Computed values

At the DD-RSH-CAM with spin-orbit coupling level, orthorhombic InO4V (on the r2SCAN structure) shows a theoretical E_gap of 6.37 eV.
Experiment gives BaGa4Se7 (Pc) a band gap of 2.73 eV. At the PBE0 level, BaGa4Se7 (space group Pc, #7) shows a theoretical E_gap of 3.21 eV.
Experimentally, La2O3 (C-form, Ia-3) has an optical gap of 5.6 eV (film, onset of strong absorption, UV absorption edge). According to HSE06, cubic La2O3 (space group Ia-3) has a theoretical E_gap of 4.95 eV.
When S3Ti (P21/m) is measured, the band gap is 1.07 eV (optical absorption). According to r2SCAN0, S3Ti (space group P21/m, #11) (on the r2SCAN+rVV10 structure) has a theoretical E_gap of 1.98 eV.